Calculated properties

crystal & symmetry & case & functional & remark & result & measured \\
\hline
AuAg4Sn & C2/m & - & PBEsol & - & D(E) averaged from about 0.2 eV below to about 0.2 eV above E_F 0.282 states/eV per atom & - \\
CuInSb & P4/nmm & on the lattice of AuInSb & AM05 & - & D(E) averaged from about 0.2 eV below to about 0.2 eV above E_F 0.488 states/eV per atom & - \\
bcc tantalum & - & -1% uniaxial strain along [001] & HSE06 & - & D(E) averaged from about 0.2 eV below to about 0.2 eV above E_F 1.060 states/eV per atom; Fermi velocity averaged over the Fermi surface 7.133 10⁵ m/s & - \\
Ti3MoSi2 & P4/mmm & - & BLYP+SOC & - & D(E) averaged from about 0.2 eV below to about 0.2 eV above E_F 0.740 states/eV per atom & - \\
YZn3Al2 & P6/mmm & - & optB88-vdW & - & D(E) averaged from about 0.2 eV below to about 0.2 eV above E_F 0.534 states/eV per atom & - \\
C49 hafnium digermanide & - & -1.5% biaxial strain in the (001) plane & HSE06 & - & D(E) averaged from about 0.2 eV below to about 0.2 eV above E_F 0.257 states/eV per atom; strain-induced change in total energy 5.183 meV/atom; avg. in-plane stress (+ = tension) -3.175 GPa & - \\
ScZr2PdCu2Al3 & Amm2 & - & HSEsol & - & D(E) averaged from about 0.2 eV below to about 0.2 eV above E_F 0.466 states/eV per atom & - \\
rhombohedral LaCuO3 & - & - & r2SCAN & - & D(E) averaged from about 0.2 eV below to about 0.2 eV above E_F 0.256 states/eV per atom & - \\
Ca2La4Sn2ON & I4/mmm & - & WC & - & D(E) averaged from about 0.2 eV below to about 0.2 eV above E_F 0.630 states/eV per atom & - \\
CrB3 & R-3m & on the lattice of WB3 & HSE06 & doubtful: the average over energy may be far from the value at the Fermi level itself, and can even change the other way & D(E) averaged from about 0.2 eV below to about 0.2 eV above E_F 0.153 states/eV per atom & - \\
Sr2Ir2InSi & P4mm & - & rev-vdW-DF2 & - & D(E) averaged from about 0.2 eV below to about 0.2 eV above E_F 0.482 states/eV per atom & - \\
B35 iron germanide & - & -3.6% uniaxial strain along [1-100], other dimensions held & rev-vdW-DF2 & - & D(E) averaged from about 0.2 eV below to about 0.2 eV above E_F 0.790 states/eV per atom; spin polarization near the Fermi level -53.49 %; max. atomic spin moment m_s 1.553 Bohr magnetons & unstrained FeGe (P6/mmm): ordered moment 1.6 μB (single crystal, for Fe, 4.2 K, single-crystal neutron diffraction) \\